First-principles data

## TlI (Cmcm)
DFT (r2SCAN) results
computed smallest direct gap: 2.459 eV
experiment: band gap = 2.8 eV

## ZrGeTe4 (Cmc21)
HSE06@PBE results
computed smallest direct gap: 0.690 eV

## SnGeSTe (R3m), (11-20) surface, 8.2 Å film
DFT-PBEsol results
computed smallest direct gap: 0.776 eV

## GaAl4PAs4 (R3m), (11-20) surface, 8.0 Å film
DFT-PBE results
computed smallest direct gap: 1.464 eV

## ScGaN2(11-20) (P3m1), 10.1 Å thick
hybrid DFT (HSE06) results
computed smallest direct gap: 3.002 eV

## W2Se3S (Cm), two-dimensional (2D) nanosheet, 2 layers thick
HSE06@PBE results
computed smallest direct gap: 1.975 eV

## KAlF4(100) (I-4m2), 14.6 Å thick
r²SCAN+rVV10 results
computed smallest direct gap: 7.352 eV

## wurtzite GaAs
DFT-PBEsol results
computed smallest direct gap: 0.433 eV
experiment: GaAs (cubic, F-43m): band gap = 1.4 eV (298 K)

## K2Pb2PSb(11-20) (P3m1), 6.7 Å thick
HSE06@PBE results
computed smallest direct gap: 0.801 eV

## rock-salt RbF (Fm-3m)
WC results
computed smallest direct gap: 5.835 eV
experiment: band gap = 10.3 eV

## InGaSe2 (Cm), two-dimensional (2D) nanosheet, layer count 1
HSE06@PBE results
computed smallest direct gap: 2.536 eV

## Pb2STe(11-20) (P3m1), 4.3 Å thick
DFT-PBEsol results
computed smallest direct gap: 1.206 eV

## HfZrS4 (P2/m)
PBE0+D3(BJ) results
computed smallest direct gap: 2.346 eV

## CdCl2 (P-4m2), two-dimensional (2D) nanosheet, 2 layers thick
r²SCAN+rVV10 results
remark: doubtful: the cell may not be fully relaxed
computed smallest direct gap: 3.871 eV
experiment: bulk CdCl2 (R-3m): band gap = 6.4 eV (single crystal, near-normal-incidence reflectance)

## γ-GaSe (R3m), two-dimensional (2D) nanosheet, layer count 1
r²SCAN+D3(BJ) results
computed smallest direct gap: 2.653 eV
experiment: GaSe (R3m): band gap = 2.3 eV (film, doped, 3 layers, 77 K, Scanning tunnelling spectroscopy)

## PbBr2 (R-3m)
HSE06@PBE results
computed smallest direct gap: 3.346 eV
experiment: PbBr2 (Pnma): band gap = 4.1 eV (8 K, two-photon excitation spectroscopy)

## fergusonite LaNbO4 (C2/c)
HSE06@PBE results
computed smallest direct gap: 5.791 eV
experiment: band gap = 4.35 eV (monoclinic fergusonite, powder, UV-vis diffuse reflectance)

## GaAlAs2(010) (Pmc2_1), 6.9 Å thick
DFT-PBE results
computed smallest direct gap: 1.518 eV

## TaNbO5 (P21/m)
HSE06@PBE results
computed smallest direct gap: 4.833 eV

## clinopyroxene MgGeO3(001), 10.2 Å thick
HSE06@PBE results
computed smallest direct gap: 4.475 eV
experiment: bulk MgGeO3 (Pbca): optical gap = 5.68 eV (polycrystal, 295 K, diffuse reflectance)

## GaAlN2(100) (P-4m2), 4.7 Å thick
PBE0@PBE results
computed smallest direct gap: 3.509 eV

## Mg3ZnSe4 (R-3m), (11-20) surface, 9.6 Å film
DFT-PBEsol results
computed smallest direct gap: 0.724 eV

## In2GaAs3 (I-4m2)
HSEsol results
computed smallest direct gap: 0.519 eV

## Ga2BSbAs2(11-20) (P3m1), 3.9 Å thick
DFT-PBEsol results
computed smallest direct gap: 1.448 eV

## HfTiO4(100) (I-4m2), 5.8 Å thick
HSE03 results
remark: doubtful: the cells may differ in a second way, such as a distortion that only some of them made, so their differences needn't come from the stated change
computed smallest direct gap: 4.051 eV

## SnSi2(010) (Imm2), H-capped slab of thickness 12.4 Å
HSE06@PBE results
computed smallest direct gap: 1.176 eV

## MgZn2O3(010) (Imm2), 9.7 Å thick
HSE06@PBE results
computed smallest direct gap: 3.546 eV
experiment: MgZn2O3 (alloy, P63mc): band gap = 3.99 eV (film, optical transmission)

## Ga2SeS (P3m1), two-dimensional (2D) nanosheet, 2 layers thick
HSE06@PBE results
computed smallest direct gap: 2.501 eV

## rhombohedral Al4C3 (R-3m), (11-20) surface, 5.0 Å film
HSE06+D3(BJ) results
computed smallest direct gap: 1.072 eV

## InAl2PAs2(100) (Imm2), 8.2 Å thick
hybrid DFT (HSE06) results
computed smallest direct gap: 2.342 eV

## 1T-PtSe2 (P-3m1), sheet, 1 layer
MS2 results
computed smallest direct gap: 1.728 eV

## Ge4Si(001) (C2/m), H-capped slab of thickness 11.0 Å
HSE06@PBE results
computed smallest direct gap: 1.831 eV
experiment: Si0.2Ge0.8 (hexagonal (lonsdaleite, 2H) random alloy, P63/mmc): band gap = 0.57 eV (nanostructure, 4 K, photoluminescence)